| formula | symmetry | system | theory | remark | result | measured |
|---|---|---|---|---|---|---|
| titanium(IV) oxide | P3_121 | +1.6% strain applied along the [1-100] axis | GFN1-xTB (tight binding) | doubtful | calculated smallest direct gap 3.189 eV | unstrained TiO2 (anatase, I41/amd): smallest direct gap 3.5 eV |
| CuNbO3 | Cmcm | - | DFT (PBE) | - | calculated band gap 0.19 eV | CuNbO3 (C2/m): optical gap 2.0 eV (at an unstated temperature) |
| GeBiSbSe4 | R3m | - | PET-OMat-S (machine-learned potential) | doubtful: it relaxed to a cell whose proportions differ from the given one's by over 8% | lowest optical phonon at the zone centre (negative if imaginary) 24.09 cm⁻¹ | - |
| ordered NiGe0.5Si0.5 | Pmn2_1 | under biaxial strain of -2% in the (001) plane | DFT (PBEsol) | doubtful | energy relative to the unstrained cell 8.675 meV/atom | - |
| TaVMoO8 | Cm | (100) in-plane biaxial strain of -4.5%, no out-of-plane cell relaxation | r2SCAN meta-GGA | - | mean distance to the nearest neighbour 1.769 Å; shortest distance from Mo to its first shell of neighbours 1.705 Å; longest distance from Mo to its first shell of neighbours 2.063 Å | - |
| zinc-blende GaAs | F-43m | -2% biaxial strain in the (110) plane | GFN1-xTB (tight binding) | without LO-TO splitting | top optical phonon 230 cm-1 | unstrained GaAs (F-43m): highest zone-centre phonon 269.1 cm⁻¹ (polycrystal, 295 K, micro-Raman) |
| Na2TaNbO6 | P4/mmm | - | HSE06@PBE | - | calculated band gap 3.59 eV | - |
| HfSnSi2O8 | Pm | - | HSE06@PBE | - | calculated band gap 4.28 eV | - |
| La3RuAl2O9 | P4/mmm | - | DFT (PBEsol) | - | density 7.077 g/cm³; mean distance to the nearest neighbour 2.051 Å; lattice constant a 3.831 Å; lattice constant c 11.44 Å; mean distance from the Ru site to its 6 nearest neighbours 1.947 Å | - |
| AlB2P3 | Cmcm | at 1.5 GPa | rev-vdW-DF2 | - | volume 17.0 Å³/atom | - |
| CdZrO2Se | P4/mmm | - | DFT-LDA | - | volume 17.6 Å³/atom | - |
| NiAs-type BiNi | - | - | DFT (PBE) | - | volume 19.9 Å³/atom | - |
| ordered Hf0.5Ti0.5VO4 | Pm | (010) in-plane biaxial strain of +2.4%, no out-of-plane cell relaxation | DFT (PBE) | - | largest spin moment on one atom 1.032 μB | - |
| TaRuCo2 | P4/mmm | - | MACE-MPA-0 (machine-learned potential) | - | elastic constant C44 152.4 GPa | - |
| α′-CoFe | - | under biaxial strain of -1.2% in the (001) plane | DFT (PBE) | - | density of states within about 0.2 eV of the Fermi level 0.734 states/eV per atom; mean Fermi velocity 3.828 10⁵ m/s; spin polarisation near the Fermi level -58.17 %; largest spin moment on one atom 2.738 μB | unstrained CoFe (CuZn type, Pm-3m): ordered moment 3 μB (for Fe, ordered state) |
| Ti2Si3C5 | P3m1 | - | DFT (PBEsol) | doubtful: it includes the strain energy of another functional's geometry | energy of formation -0.12 eV/atom | - |
| wurtzite indium monoantimonide | - | under biaxial strain of -0.5% in the (11-20) plane | revPBE+D3(BJ) | without LO-TO splitting | top optical phonon 185 cm-1 | unstrained InSb (zinc blende, F-43m): highest zone-centre phonon 180 cm⁻¹ (Raman spectroscopy) |
| ordered Hf0.75Zr0.25SSe | P3m1 | (0001) in-plane biaxial strain of +2.4%, no out-of-plane cell relaxation | DFT-LDA | - | calculated smallest direct gap 0.715 eV | - |
| Al2NP | R-3m | - | DFT (PBEsol) | - | volume 11.8 Å³/atom | - |
| TlGeI3 | P2_1/m | - | DFT (PBEsol) | - | calculated smallest direct gap 1.687 eV | - |
| Ca2ReCrO6 | Fm-3m | - | PBE+U | - | largest spin moment on one atom 2.710 μB | - |
| Ti3W2Cu5 | P3m1 | under 10 GPa | r2SCAN meta-GGA | doubtful | lattice constant c 21.85 Å | - |
| matlockite-type BaFCl | P4/nmm | under biaxial strain of +0.8% in the (001) plane | PBE+D3(BJ) | - | energy relative to the unstrained cell 0.656 meV/atom; mean in-plane stress, positive in tension 0.460 GPa | - |
| FeNiB2 | Pmc2_1 | under biaxial strain of +2.25% in the (001) plane | PET-MAD-S 1.6 (machine-learned potential) | - | energy relative to the unstrained cell 11.10 meV/atom; mean in-plane stress, positive in tension 9.895 GPa | - |